Calculated properties

GeSb2Se2Te2 (I-4m2, #119) | AM05 (remark: doubtful: it includes the strain energy of another functional's geometry) | formation energy from the elements -0.05 eV/atom
Si4C3Ge (P3m1, #156) | GGA-PBE (remark: doubtful: it includes the strain energy of another functional's geometry) | formation energy from the elements 0.07 eV/atom
Ge2SbAlSe5 (P3m1, #156) | rev-vdW-DF2 | formation energy from the elements -0.40 eV/atom
AlCo2Ti (P4/mmm, #123) | GGA-PBE | formation energy from the elements -0.54 eV/atom; vs experimental value: AlCo2Ti (Fm-3m): formation enthalpy -220 kJ/mol, or -0.57 eV/atom (powder, 298 K, high-temperature direct synthesis calorimetry)